Calculated properties

At the r2SCAN level, Rb4ZnCdGeSn in Cm shows a mean atomic volume of 38.5 Å3/atom. At the SCAN level, RhSiS in P21/c shows a DOS within ~0.4 eV of E_F of 0.171 states/eV per atom. According to revPBE0, InAl4BAs6 in P3m1 has a calculated E_g of 1.05 eV. At the rev-vdW-DF2 level, GeSbF5 in P1 (remark: doubtful) shows an effective mass of electrons of 1.35 m_0. At the PBEsol level, BeSiN2 (beryllium silicon nitride) in Pmn21 shows a ΔE relative to the Pna21 configuration of 134.5 meV/atom. As measured, unstrained PbO2 (Pbcn) has a volume of 13.49 Å³/atom (diffraction). According to r2SCAN, α-lead(IV) oxide in Pbcn (+0.8% uniaxial strain along [001]) has a mean atomic volume of 13.8 Å3/atom. At the v2-sregTM level, the scandium palladium antimonide ScPd6Sb in P4/mmm (+2.4% biaxial strain in the (100) plane) shows a calculated E_g of 0.00 eV. At the PBEsol+DMFT level, the Mn-Pd-Ag compound MnPd3Ag4 in Immm shows a maximum long-time d-shell magnetic moment in the paramagnetic phase of 4.148 μB and a maximum short-time (τ = 0) d-shell moment of 4.215 μB. At the SCAN level, the La-Cu-Ga compound LaCu2Ga2 in P4/nmm shows a DOS within ~0.2 eV of E_F of 0.580 states/eV per atom. At the PBEsol level, Ir4BSi in C2/m shows an E_form of -0.19 eV/atom. At the PBEsol level, the gallium yttrium nitride GaY3N4 in C2/m shows a harmonic mean of the directional hole effective masses of 0.468 m_0. According to HSE06, Hf2CoCu3Al2 in P3m1 (+1.6% uniaxial strain along [11-20], other dimensions held) has a DOS within ~0.2 eV of E_F of 0.408 states/eV per atom, an elastic strain energy of 2.878 meV/atom and a uniaxial normal stress (compression negative) of 3.792 GPa. At the optPBE-vdW level, PtNi in Pmmn (remark: doubtful) shows an average Fermi velocity of 2.442 10⁵ m/s. At the PET-OMat-S (machine-learned potential) level, the Nb-Fe-Al compound Nb2Fe3Al in P4/mmm shows an E_form of -0.18 eV/atom. At the HSE06 level, the strontium magnesium lanthanum oxide SrMgLa2O5 in Immm shows a calculated minimum direct band gap of 4.468 eV. At the PBEsol level, the Fe-Co-Ni compound FeCoNi2 in Pmm2 (+2.25% shear strain between [001] and [100]) shows a calculated E_g of 0.00 eV. At the HSE06 level, the magnesium silver scandium selenide MgAgScSe3 in Cm (on the lattice of MgAgGaSe3) shows a calculated E_g of 2.58 eV. According to PBEsol, La3Ni2O7 in I4/mmm (remark: doubtful) has an E_form of -2.52 eV/atom. At the PBEsol level, the Fe-Pd compound Fe3Pd in Immm shows a lowest ω_opt(Γ) (< 0 if imaginary) of 127.9 cm⁻¹. According to HSE06, Cs3PoF in Pm-3m has a calculated E_g of 2.43 eV. In experiments on Ge (P43212), the volume is 20.45 Å³/atom (diffraction). At the r2SCAN+rVV10 level, Ge in P43212 shows a mean atomic volume of 20.7 Å3/atom. At the WC level, Zr4NbC4 in I4/m (remark: doubtful: it includes the strain energy of another functional's geometry) shows an E_form of -0.82 eV/atom. According to LDA, P (elemental phosphorus) in P2/m has a DOS within ~0.4 eV of E_F of 0.062 states/eV per atom. According to SevenNet-0 (machine-learned potential), LiSeO2F in P21/m (remark: doubtful: it relaxed to a cell whose proportions differ from the given one's by over 8%) has a lowest ω_opt(Γ) (< 0 if imaginary) of 59.39 cm⁻¹. According to r2SCAN, Sc6TeO12 in R-3 (at 12 GPa) has a median of the energy distribution of optical transitions of 9.030 eV. According to HSE06, the hafnium indium carbide Hf2In2C in R-3m (+3% biaxial strain in the (0001) plane) has a DOS within ~0.2 eV of E_F of 0.287 states/eV per atom, an elastic strain energy of 26.95 meV/atom and a mean biaxial stress (tension positive) of 7.005 GPa. At the r2SCAN level, NbNi in Pmma (+2.4% uniaxial strain along [001]) shows a mean atomic volume of 14.2 Å3/atom. According to r2SCAN+SOC, AsAl3N3Sb in Cm (remark: doubtful: it includes the strain energy of another functional's geometry) has an E_form of -0.76 eV/atom. According to PBEsol, the Ir-Cu-Al compound IrCuAl2 in Cmme has a DOS within ~0.2 eV of E_F of 0.082 states/eV per atom. According to PBEsol+D3(BJ), the silver mercury gallium telluride AgHg2GaTe4 in I-4 (remark: doubtful: it includes the strain energy of another functional's geometry) has an E_form of -0.11 eV/atom. At the r2SCAN level, the iron palladium fluoride FePdF6 in R-3 shows a total magnetic moment per atom of 0.50 μ_B/atom. At the SG4 level, the barium lead hafnium oxide Ba2Pb4HfO8 in I4/mmm (at 3 GPa) shows a calculated minimum direct band gap of 0.979 eV.